Calculated properties

With GGA-PBEsol, we obtain for Sr$_3$HfTi$_2$O$_9$ [P$\bar{3}$m1] (under biaxial strain of +3% in the (0001) plane, other dimensions fixed) (remark: without LO-TO splitting) a top zone-centre optical mode of 780 1/cm.
Calculations on PbSnP2 [R3m] with DFT-LDA (remark: without LO-TO splitting) yield a top zone-centre optical mode of 376 1/cm.
Calculations on TiNbSi$_2$ [Immm] with GGA-PBEsol (remark: without LO-TO splitting) yield a top zone-centre optical mode of 390 1/cm.
Calculations on Cd$_2$ZnSeTe$_2$ [Imm2] with PET-OMat-S (machine-learned potential) (remark: without LO-TO splitting) yield a top zone-centre optical mode of 176 1/cm.
Calculations on a two-dimensional crystal of MoReS$_4$ (+1.6% in-plane biaxial strain) with GGA-PBE (remark: without LO-TO splitting) yield a top zone-centre optical mode of 411 1/cm.
Calculations on MnAu [Pm$\bar{3}$m] with PET-OMat-S (machine-learned potential) (remark: not the ground state; without LO-TO splitting) yield a top zone-centre optical mode of 158 1/cm.
With SevenNet-l3i5 (machine-learned potential), we obtain for B2 NiAl [Pm$\bar{3}$m] (remark: without LO-TO splitting) a top zone-centre optical mode of 275 1/cm.
With GGA-PBE, we obtain for ZrS$_2$ [P4$_2$/nmc] (remark: without LO-TO splitting) a top zone-centre optical mode of 361 1/cm. Experimentally, ZrS2 (P-3m1) has a highest zone-centre phonon of 335 cm⁻¹ (Raman at room temperature).
Calculations on NaH [Fm-3m] with PBE+D3(BJ) (remark: doubtful; without LO-TO splitting) yield a top zone-centre optical mode of 634 1/cm. In the lab, it shows a highest zone-centre phonon of 500.3 cm⁻¹ (powder, zone-centre TO phonon).
With PET-MAD-S 1.6+D3(BJ) (machine-learned potential), we obtain for K5NaS3 [P-62m] (remark: without LO-TO splitting) a top zone-centre optical mode of 294 1/cm.
Calculations on Ga$_3$AlP$_4$ [P3m1] with GGA-PBEsol (remark: without LO-TO splitting) yield a top zone-centre optical mode of 443 1/cm.
With GGA-PBEsol, we obtain for Ba2CaWO6 [I4/m] (+1.2% biaxial strain in the (110) plane) (remark: without LO-TO splitting) a top zone-centre optical mode of 802 1/cm. When unstrained Ba2CaWO6 (I4/m) is measured, the highest zone-centre phonon is 834 cm⁻¹ (powder, Raman).
With GGA-PBEsol, we obtain for Y$_2$InGaO$_6$ [R3] (lattice parameters set to Sc$_2$InGaO$_6$ values) (remark: without LO-TO splitting) a top zone-centre optical mode of 714 1/cm.
With PET-OMat-S (machine-learned potential), we obtain for tetragonal PbTiO3 [P4mm] (+0.8% uniaxial strain along [001]) (remark: without LO-TO splitting) a top zone-centre optical mode of 757 1/cm. As measured, unstrained PbTiO3 (tetragonal, P4mm) has a highest zone-centre phonon of 794 cm⁻¹ (single crystal, A1(LO3) mode, Raman).
Calculations on rock salt TiN [Fm$\bar{3}$m] (under uniaxial strain of +1% in the [001] direction) with PET-OMat-S (machine-learned potential) (remark: without LO-TO splitting) yield a top zone-centre optical mode of 491 1/cm.
Calculations on hexagonal ReB$_2$ (under uniaxial strain of -2% in the [1$\bar{1}$00] direction) with GGA-PBEsol (remark: without LO-TO splitting) yield a top zone-centre optical mode of 804 1/cm.